Computed values

crystal, symmetry, theory, V/N [A^3/atom], lab value
V12FeGe3, Pmmm, r2SCAN, 13.1, -
rhombohedral ReGa31Sb8As24, R3m, r2SCAN, 24.2, -
AgTaF6, Fm-3m, r²SCAN+rVV10, 20.3, AgTaF6 (P42/mcm): volume = 14.98 Å³/atom (diffraction)
zincblende beryllium polonide, -, r2SCAN, 25.3, -
cubic NiSnS, P2_13, r²SCAN+rVV10, 16.8, -
tetragonal LaHfPt, P4/nmm, r2SCAN, 25.4, -
tetragonal cadmium carbodiimide, I-42d, r²SCAN+rVV10, 16.0, CdCN2 (R-3m): volume = 13.10 Å³/atom (diffraction)
monoclinic CdPbSbP, Cc, r²SCAN+rVV10, 31.0, -
orthorhombic ordered Ga2Te2.5S0.5, Pmm2, r²SCAN+rVV10, 30.0, -
tetragonal SrAu2Sn2, P4/nmm, r2SCAN, 25.2, -
orthorhombic Ba2MnO4, Pnma, r2SCAN, 16.6, -
Zr2Zn3Ga, R-3m, r2SCAN, 16.6, -
La3NbSi6O18, P1, r2SCAN, 13.9, -
triclinic YTi7Si8O28, P1, r²SCAN+U, 11.2, -
PrVO4, P21/c, r2SCAN, 13.6, -
rhombohedral PbSn(BO3)2, R-3, r2SCAN, 12.1, -
monoclinic RhSe2Cl7, P2_1/c, r²SCAN+rVV10, 26.1, -
cubic PbTb4Te3, Pm-3m, r²SCAN+rVV10, 29.4, -
rhombohedral KBa, R-3m, r2SCAN, 72.8, -
cubic ordered Cd0.25Zn0.75Se, P-43m, r2SCAN, 24.2, -
orthorhombic dineodymium trisulfide, -, r2SCAN, 23.9, -
orthorhombic Mg15Hf48FeN16, Fmm2, r2SCAN, 17.6, -
sigma-phase Ta2Al, -, r2SCAN, 17.0, -
monoclinic NdSiS3, P2_1/c, HSE06, 22.5, -